According to r²SCAN, BiNaZn (space group P6₃mc) has a cell volume per atom of 24.4 Å3/atom.

According to r²SCAN, Ag₂F₁₂Zn₃Zr (space group P4/mmm) has a calculated density of 4.59 g/cm^3, a formation energy ΔEcp relative to the most competing phases of 145 meV per atom, an E_coh per atom of 4.01 eV/atom and a DOS at EF of 0.03 per eV per atom.

According to r²SCAN, B₄CoTh (space group I4/mmm) has a cell volume per atom of 10.8 Å3/atom.

According to r²SCAN, AlC₂NaO₆ (space group P3̄1c) has a calculated density of 2.88 g/cm^3, a formation energy ΔEcp relative to the most competing phases of 6 meV per atom and an E_coh per atom of 5.77 eV/atom.

Experiment gives PbSnO3 (Fd-3m) a band gap of 2.8 eV (powder, UV-vis diffuse reflectance). According to HSE06, PbSnO3 (space group P-31m) has a calculated minimum vertical gap between the valence and conduction bands of 4.16 eV.

According to PET-MAD, harmonic, on a structure that the potential relaxed and DFT didn't, Hf₉PtRe₃Si (space group P6₃/mmc) (element: Si) has a wavenumber of the lowest-lying q = 0 optical phonon computed with an ML potential (negative for an unstable mode) of 70 cm^-1, an ω_max(Γ) (MLIP, no LO-TO splitting) of 357 cm^-1, a lowest vibrational wavenumber among modes that double the unit cell (machine-learned force field, negative when imaginary) of 43 cm^-1, a MLIP minimum phonon frequency ω_min (negative if imaginary, otherwise 0) of 0 cm^-1, a maximum phonon frequency (machine-learning potential) of 357 cm^-1 and a mean phonon frequency ⟨ω⟩ (MLIP) of 136 cm^-1.

According to r²SCAN, B₄CeNi (space group Cmmm) has a bulk modulus K of 198 GPa.

In the lab, KCuSe (P63/mmc) shows a volume of 24.06 Å³/atom (diffraction). At the r²SCAN level, KCuSe (space group P63/mmc) shows a cell volume per atom of 24.0 Å3/atom.

According to r²SCAN, Ag₂As₂O₆Sn (space group P3̄m1) has a formation enthalpy of -1.10 eV/atom.

According to r²SCAN, Na3NpF8 (space group I4/mmm) has a cell volume per atom of 13.0 Å3/atom.

According to HSE06, Cs4CaCdSe4 (space group Pban) has a calculated minimum vertical gap between the valence and conduction bands of 3.08 eV.

At the HSEsol level, InKMgSb₂ (space group P3m1) shows a magnetization M of 0.00 μB/atom.

At the PBEsol+DMFT at 600 K, paramagnetic level, Cl₅KMnRb (space group P4/nmm) shows a largest single-axis instantaneous local moment from dynamical mean-field theory of 4.12 μ_B, a maximum persistent local magnetic moment along one axis in the paramagnetic state (DMFT) of 4.0 μ_B and a DMFT band gap in the paramagnetic phase of 1.2 eV.

At the r²SCAN+rVV10 level, (SOCl2)2(Cl2) (space group P-1) shows a cell volume per atom of 25.1 Å3/atom.

At the r²SCAN+rVV10 level, Pb₂Pt (space group I4/mcm) shows a magnetization M of 0.00 μB/atom.

At the r²SCAN+U+rVV10 level, CoNiO₂ (space group P4/mmm) shows a calculated density of 6.66 g/cm^3 and a formation energy ΔEcp relative to the most competing phases of 8 meV per atom.

At the r²SCAN+D4 level, F₆NS₂Sb (space group C2/m) shows a magnetization M of 0.00 μB/atom.

According to HSE06, TlLu6Sc5O18 (space group P1) has a calculated bandgap of 4.67 eV.

Measurements on CdCuF4 (I4/mcm) find a volume of 12.21 Å³/atom (293 K, diffraction). At the r²SCAN level, CdCuF₄ (space group I4/mcm) shows a cell volume per atom of 12.2 Å3/atom.

At the r²SCAN level, ordered Sr₀.₇₅Ca₀.₂₅B₂O₄ (space group P2) shows a cell volume per atom of 12.0 Å3/atom.

According to a Pourbaix diagram (r²SCAN, with tabulated energies of ions and oxides), nickel sulfarsenide (space group P2₁3) has a dissolved plus gaseous atom fraction on an O- and H-free basis (pH = 0, E = 0 V) of 100 %, a volume of oxygen-bearing solid decomposition products relative to the original volume at 0 V and pH 0 of 0.0 and an energy above the Pourbaix hull at pH = 0 and E = 0 V of 0.24 eV/atom.

According to r²SCAN+rVV10, Hg₃S₄Tl₂ (space group C2) has a shear modulus of 11 GPa and a tensile modulus of 29 GPa.

According to r²SCAN+rVV10, Br₄Tl₂Zn (space group P2₁) has a magnetization M of 0.00 μB/atom.

According to r²SCAN, Rb₃SbTe₄ (space group I4̄3m) has a calculated bandgap of 0.89 eV.